Calculated properties

In the lab, TiB2 (P6/mmm) shows a volume of 8.59 Å³/atom (diffraction). We ran PBE on AlB2-type TiB2 (P6/mmm) and found that its cell volume per atom is 8.6 Å³ per atom.
When K (Im-3m) is calculated with PBEsol+SOC, the mean density of states in a window of roughly ±0.2 eV centred on E_F is 0.753 states/eV per atom and the ⟨v_F⟩ is 8.128 10⁵ m/s.